Task: estimate the r²SCAN result for WCrNi [Imma].
Answer: formation energy 0.17 eV atom⁻¹

Q: What does MACE-MPA-0 (machine-learned potential) give for Nb2W5 [R-3m] (+1% biaxial strain in the (11-20) plane)?
A: The average volume per atom is 16.8 Å³ per atom.

Task: estimate the HSE06 result for SrGa2As2 [R-3m] (remark: doubtful: it includes the strain energy of another functional's geometry).
Answer: formation energy -0.75 eV atom⁻¹

Q: What does HSE06 give for trigonal SrCu2S2 [P-3m1, no. 164]?
A: The calculated lowest direct band-gap energy E_dir is 2.153 eV.

Q: What does LDA give for TaPd7 [Fm-3m]?
A: The calculated band gap Eg is 0.00 eV.

Task: estimate the HSE12 result for rhombohedral HfTi2Cr2N5 [R3m, no. 160].
Answer: average volume per atom 9.6 Å³ per atom

Q: What does HSE06 give for MgPb3S2SeTe [I4mm] (+1.6% uniaxial strain along [110], other dimensions held)?
A: The calculated lowest direct band-gap energy E_dir is 1.291 eV and the median optical transition energy is 3.605 eV.

Task: estimate the HSE06+D3 result for HfCl2 [Fmm2].
Answer: ρ_calc 6.558 g/cc, mean distance to the closest neighbouring atom 2.558 Å, length of lattice vector a 3.308 Å, lattice parameter b 13.35 Å, c 5.719 Å and avg. NN distance at the Hf site (6 neighbors) 2.559 Å

Task: estimate the PBEsol result for cubic Mg2NiAg [Fm-3m, no. 225].
Answer: density of states within about 0.2 eV of the Fermi energy 0.431 states/eV per atom, average vF 7.886 10⁵ m/s, Hill-averaged shear modulus GH 31.52 GPa, Young's modulus (Voigt–Reuss–Hill average) 83.97 GPa, C11 98.82 GPa and C12 75.67 GPa

Task: estimate the PET-OMat-S (machine-learned potential) result for monoclinic Tl4AsP3S8Se8 [C2, no. 5].
Answer: formation energy -0.12 eV atom⁻¹

Task: estimate the PBEsol+DMFT result for tetragonal MgRuCo2C [P4/mmm, no. 123].
Answer: maximum dynamically screened moment of a d shell in the paramagnetic state 0.544 μ_B, maximum equal-time d-shell moment 1.489 μ_B and mass enhancement factor 1.960

Task: estimate the PBEsol result for orthorhombic Ba2TiSnO6 [Pmm2, no. 25].
Answer: average volume per atom 13.4 Å³ per atom

Q: What does rSCAN give for K2PtBr6 [P4/mnc]?
A: The calculated lowest direct band-gap energy E_dir is 1.617 eV.

Task: estimate the LDA result for cubic Sr2ScBiO6 [Fm-3m, no. 225].
Answer: formation energy -2.73 eV atom⁻¹

Task: estimate the HSE06 result for Pb2MgZnSe4 [Pm].
Answer: calculated band gap Eg 2.11 eV

Task: estimate the rev-vdW-DF2 result for triclinic HgGaCl4 [P-1, no. 2] (-1.2% uniaxial strain along [100]).
Answer: E_strain 0.333 meV/atom and uniaxial tensile stress (negative in compression) -0.218 GPa

Q: What does evGW0@r2SCAN give for orthorhombic Ag2ZnSnS4 [Ama2, no. 40]?
A: The calculated lowest direct band-gap energy E_dir is 0.986 eV.

Q: What does r²SCAN give for tetragonal Ag3BiSe4 [I-42m, no. 121]?
A: The ρ_calc is 6.229 g/cc, the mean distance to the closest neighbouring atom is 2.625 Å, the length of lattice vector a is 6.105 Å, the c is 12.14 Å and the avg. NN distance at the Ag site (4 neighbors) is 2.614 Å.

In the lab, CoB (Pnma) shows a volume of 7.86 Å³/atom (diffraction).
Q: What does PBEsol give for hexagonal CoB [P63/mmc, no. 194]?
A: The average volume per atom is 8.0 Å³ per atom.

Q: What does HSE06 give for ZnVO3 [C2/c] (spins alternating (001) planes)?
A: The max. atomic spin moment ms is 0.979 μ_B.

Task: estimate the PBEsol result for triclinic TiNbMoAl2 [P-1, no. 2] (+1% uniaxial strain along [001]).
Answer: density of states within about 0.2 eV of the Fermi energy 0.774 states/eV per atom, E_strain 0.647 meV/atom and uniaxial tensile stress (negative in compression) 1.376 GPa

Task: estimate the HSE06+D3(BJ) result for triclinic C8H6F3NO [P-1, no. 2].
Answer: lowest zone-center optical phonon frequency (negative if imaginary) 32.32 cm-1

Q: What does rVV10 give for monoclinic C4H10N2S4 [P21/c, no. 14]?
A: The average volume per atom is 12.4 Å³ per atom.

Q: What does PBEsol give for tetragonal MnRu2PtNi4 [P4/mmm, no. 123]?
A: The bulk modulus B is 247 GPa.